Calculations on BaPbSn2O6 (No. 38) ((001) in-plane biaxial strain of +0.5%) with hybrid DFT (HSE06) yield a theoretical E_gap of 2.6 eV.

With HSEsol, we obtain for Li2Br3 (No. 167) a theoretical E_gap of 0.0 eV.

With HSE06@PBE, we obtain for CaMgCd2Cl8 (No. 10) (+2.25% shear, axes [010] and [100]) a theoretical E_gap of 5.1 eV.

With HSE06@PBE, we obtain for InGa4BN6 (No. 156) a theoretical E_gap of 2.0 eV.

Calculations on AlBN2 (No. 156) (-3.6% biaxial strain in (0001), no Poisson relaxation) with GW (G0W0@PBE) yield a theoretical E_gap of 5.2 eV.

Calculations on KTi2TaO6 (P4mm) (on the lattice of KSc2TaO6) with HSEsol yield a theoretical E_gap of 0.0 eV.

Calculations on MnTe (No. 194) (external pressure of 6 GPa) with hybrid DFT (HSE06) yield a theoretical E_gap of 0.0 eV. As measured, MnTe (P63/mmc) has a band gap of 1.3 eV (roughly, an indirect gap, at liquid-helium temperature, on a bulk sample).

Calculations on WRuN2 (No. 25) with DFT-PBEsol yield a theoretical E_gap of 0.0 eV.

Calculations on MgCd3Zn2O6 (No. 8) ((001) in-plane biaxial strain of +0.8%) with DFT (r2SCAN) yield a theoretical E_gap of 0.7 eV.

With HSE06@PBE, we obtain for BiSbSe3 (No. 9) a theoretical E_gap of 1.2 eV.

With HSE06@PBE, we obtain for KBiSn2O6 (Amm2) a theoretical E_gap of 2.6 eV.

Calculations on Rb4VS4 (No. 215) with DFT (r2SCAN) yield a theoretical E_gap of 0.0 eV.

Calculations on an ultrathin sheet of Zr3Cl4F2 (in-plane uniaxial ε = +0.75%, ⊥ shortest lattice translation) with HSE06@PBE yield a theoretical E_gap of 1.7 eV.

With DFT-PBE, we obtain for a sheet of SnO2 a theoretical E_gap of 2.6 eV.

Calculations on Ta2WReS8 (No. 25) (+2% biaxial strain in (010), no Poisson relaxation) with DFT (LDA) yield a theoretical E_gap of 0.0 eV.

Calculations on ordered Zr0.5Hf0.5S2 (No. 187) (at the lattice parameters of ZrMoS4) with DFT-PBE yield a theoretical E_gap of 0.0 eV.

With B3PW91, we obtain for ordered Ga0.75Al0.25As0.75P0.25 (No. 6) a theoretical E_gap of 2.1 eV.

With GW (G0W0@PBEsol), we obtain for Cu2O (Pn-3m) a theoretical E_gap of 1.3 eV. When Cu2O (Pn-3m) is measured, the band gap is 2.17 eV (cuprite, single crystal, 1.2 K, optical absorption).

With DFT (r2SCAN), we obtain for ordered Ga0.5Sc0.5N (No. 115) (at the lattice parameters of GaAlN2) a theoretical E_gap of 3.1 eV.

Calculations on ordered In0.5Ga0.5N (No. 156) with PBE0 yield a theoretical E_gap of 2.1 eV. Measurements on In0.5Ga0.5N (alloy, wurtzite, P63mc) find a band gap of 1.75 eV (film, 295 K, optical absorption).

With PBE+rVV10L, we obtain for TiMoSe4 (No. 187) (-1% strain applied along the [0001] axis) a theoretical E_gap of 0.0 eV.

Calculations on CaZn2As2 (No. 164) with HSE06@PBE yield a theoretical E_gap of 1.2 eV.

Calculations on an ultrathin sheet of C (in-plane uniaxial ε = +1.5%, ⊥ shortest lattice translation) with DFT (LDA) (remark: doubtful: so small a gap may close between the k-points) yield a theoretical E_gap of 0.0 eV.

Calculations on Zr3Si3N8 (R3) with DFT (LDA) yield a theoretical E_gap of 2.4 eV.